PBEsol gives HfPtSi (No. 62) a volume of 15.7 Å³/atom. Experiment gives it a volume of 15.91 Å³/atom (diffraction).
HISS gives RuB2 (Pmmn) (+0.5% biaxial strain in the (100) plane) (remark: without LO-TO splitting) a highest zone-center phonon of 874 cm-1.
MACE-MPA-0+D3(BJ) (machine-learned potential) gives Cu2YGaSe4 (I-42m) (remark: without LO-TO splitting) a highest zone-center phonon of 243 cm-1.
revTPSS predicts that Sn3Ge2C (I-4m2) has a density of states within about 0.2 eV of the Fermi level of 0.152 states/eV per atom.
LDA gives Ge3S2Se (No. 63) (remark: doubtful: it includes the strain energy of another functional's geometry) a formation energy of -0.27 eV/atom.
optPBE-vdW predicts that CaAl2C2 (No. 164) (remark: without LO-TO splitting) has a highest zone-center phonon of 580 cm-1.
PET-OMat-S (machine-learned potential) predicts that NbAu4 (I4/m) has a volume of 17.8 Å³/atom.
HSE06 predicts that VInO2 (R-3m) has a magnetic moment of 0.50 μB/atom.
r2SCAN predicts that Sc2CaSnO6 (No. 146) has a lowest optical phonon at the zone centre (negative if imaginary) of 172.8 cm⁻¹, a mean electronic relative permittivity of 4.038, a long-wavelength refractive index (mean over directions) of 2.010 and a birefringence (extraordinary less ordinary index) of -0.064.
HSE06 gives CaRhSi (No. 129) a formation energy of -0.95 eV/atom.
PBEsol gives Li2CdSiSeS2Te (P1) a mean electronic relative permittivity of 5.961 and a long-wavelength refractive index (mean over directions) of 2.442.
PBEsol predicts that SrCuYS3 (No. 63) has a volume of 20.9 Å³/atom.
PET-OMat-S (machine-learned potential) gives Pd5In (No. 155) a shear modulus (Hill average) of 39.70 GPa, a Young's modulus (Hill average) of 109.2 GPa, an elastic constant C11 of 209.6 GPa, an elastic constant C12 of 133.0 GPa, an elastic constant C13 of 97.71 GPa and an elastic constant C33 of 230.4 GPa.
Stillinger-Weber (force field) predicts that CdHg3ZnS5 (R3m) (at 2 GPa) has a volume of 23.3 Å³/atom.
PET-OMat-S (machine-learned potential) predicts that HfCuGe (P63/mmc) has a formation energy of -0.44 eV/atom.
PBEsol gives YAuNiGe2 (No. 119) a bulk modulus of 121 GPa.
PBEsol gives Al2HfO5 (No. 15) a static dielectric constant of 18.0.
rVV10 gives TaNbTiSnS8 (No. 2) a volume of 21.5 Å³/atom.
r2SCAN gives Rb2InBiCl6 (No. 146) a calculated band gap of 2.33 eV.
r2SCAN predicts that V5Pd (No. 65) (pressure: 1.5 GPa) has a longest distance from Pd to its first shell of neighbours of 2.992 Å and a change in volume of -0.733 %.
r2SCAN gives Cs2SrCl4 (No. 139) an electron effective mass of 0.45 m_e.
r2SCAN+D3(BJ) gives Bi2N (No. 166) a bulk modulus of 66 GPa.
HSE06 predicts that CrHfAs2 (No. 164) has a volume of 18.6 Å³/atom.
r2SCAN gives BaSO4 (No. 63) (remark: doubtful) a hole mass (harmonic mean over directions) of 6.585 m_e.
MACE-MPA-0 (machine-learned potential) gives Sr2Fe2OS2H2 (No. 139) a volume of 16.9 Å³/atom.
HSE06 predicts that Lu2CuAu (No. 225) (in the Y2CuAu lattice) has a lowest optical phonon at the zone centre (negative if imaginary) of 48.35 cm⁻¹.
PBEsol predicts that SnN2 (Pa-3) has a shear modulus (Hill average) of 144.9 GPa, a Young's modulus (Hill average) of 348.4 GPa, an elastic constant C11 of 383.1 GPa, an elastic constant C12 of 101.2 GPa and an elastic constant C44 of 147.5 GPa.
HISS gives WNbMo4 (No. 164) a shear modulus (Hill average) of 127.9 GPa, a Young's modulus (Hill average) of 333.9 GPa, an elastic constant C11 of 460.8 GPa, an elastic constant C12 of 200.3 GPa, an elastic constant C13 of 216.6 GPa and an elastic constant C33 of 391.6 GPa.
r2SCAN gives BeZnTeS (Pm) (remark: doubtful) a hole mass (harmonic mean over directions) of 0.494 m_e.
WC predicts that SrInGeH (No. 156) has a hole mass (harmonic mean over directions) of 0.299 m_e.
OFR2 gives TaFe4Pd (No. 216) a formation energy of -0.14 eV/atom.
HSE06 predicts that rock-salt CdS (Fm-3m) (+4.5% uniaxial strain along [001]) has a calculated smallest direct gap of 2.471 eV, an energy relative to the unstrained cell of 10.68 meV/atom and a uniaxial stress, positive in tension of 3.490 GPa. As measured, unstrained CdS (hexagonal, P63mc) has a band gap of 2.42 eV.